First-principles data

compound & space group & system & functional & remark & volume [Å³/atom] & measured \\
\hline
NbIr2Co & P4/mmm & - & DFT (PBEsol) & - & 13.7 & - \\
tetragonal NiAg & P4/mmm & - & DFT (PBEsol) & - & 13.5 & - \\
tetragonal Cs$_{2}$UO$_{4}$ (cesium uranate) & I4/mmm & - & GAM & - & 21.7 & - \\
Ni7Cu2 & P-31m & at 4 GPa & r2SCAN meta-GGA & - & 10.5 & - \\
Pb3SnSeSTe2 & No. 8 & - & r2SCAN meta-GGA & - & 31.1 & - \\
GdPtSi & I41md & - & r2SCAN meta-GGA & - & 20.4 & - \\
Mn3WO6 & R-3 & - & r2SCAN meta-GGA & not the ground state & 11.9 & volume 11.96 Å³/atom (diffraction) \\
triclinic Sb$_{4}$As$_{2}$SeS$_{2}$ & P1 & P1 order & DFT (PBEsol) & - & 25.6 & - \\
monoclinic WZrS$_{3}$Se & Pm & +1.5% uniaxial strain along [001] & r²SCAN+rVV10 & - & 20.8 & - \\
tetragonal Ti$_{3}$Sr$_{2}$BaO$_{9}$ & P4/mmm & +0.5% biaxial strain in the (100) plane & DFT (PBEsol) & - & 12.2 & - \\
TaV2Nb2Si10 & I4/mmm & at 5 GPa & DFT (PBEsol) & - & 13.4 & - \\
C6H4FNO & P21 & - & rVV10 & - & 9.9 & - \\
hexagonal InPtU & P$\bar{6}$2m & - & PET-OMat-S (machine-learned potential) & doubtful: it relaxed to a cell whose proportions differ from the given one's by over 8% & 22.0 & - \\
BaMg2Cu3 & P4/mmm & - & r2SCAN meta-GGA & - & 19.4 & - \\
rhombohedral Au$_{4}$CaAs$_{2}$ & R$\bar{3}$m & - & PET-MAD-S 1.6 (machine-learned potential) & - & 20.1 & - \\
triclinic C$_{4}$H$_{8}$N$_{10}$S$_{8}$ & P$\bar{1}$ & - & PET-MAD-S 1.6+D3(BJ) (machine-learned potential) & - & 13.5 & - \\